Within DFT (PBE), CsAgZrTe3 in Cmcm is found to have an average volume per atom of 34.7 A^3/atom. BeF6Ni2 in P4_2/mnm, No. 136 was studied in DFT (r2SCAN), where its average volume per atom equals 9.7 A^3/atom. Within DFT (r2SCAN), Cs2NbSBr5 in I4mm is found to have an average volume per atom of 35.2 A^3/atom. B5O15Sc3Sr3 in R3, No. 146 was studied in DFT (r2SCAN), where its average volume per atom equals 11.5 A^3/atom. Na3La3SnGe2 in P-62m was studied in DFT (r2SCAN), where its average volume per atom equals 27.9 A^3/atom. Within DFT (r2SCAN), As2LuU in R-3m, No. 166 is found to have an average volume per atom of 24.1 A^3/atom. Within DFT (r2SCAN), AlPtTh in Pnma, No. 62 is found to have an average volume per atom of 21.4 A^3/atom. MnTiN2 in Pna21 was studied in DFT (r2SCAN), where its average volume per atom equals 12.2 A^3/atom. Within DFT (r2SCAN), C3Gd2Mn2 in C2/m, No. 12 is found to have an average volume per atom of 13.6 A^3/atom. Within r²SCAN+U+rVV10, rhombohedral BiFeO3 in R3c is found to have an average volume per atom of 12.3 A^3/atom. Experiment gives BiFeO3 (R3c) a volume of 12.40 Å³/atom (10 K, diffraction). Within DFT (r2SCAN), I2Lu4O5 in R-3m, No. 166 is found to have an average volume per atom of 18.0 A^3/atom. Ti5Mn3N in P4/mmm was studied in DFT (r2SCAN), where its average volume per atom equals 13.2 A^3/atom.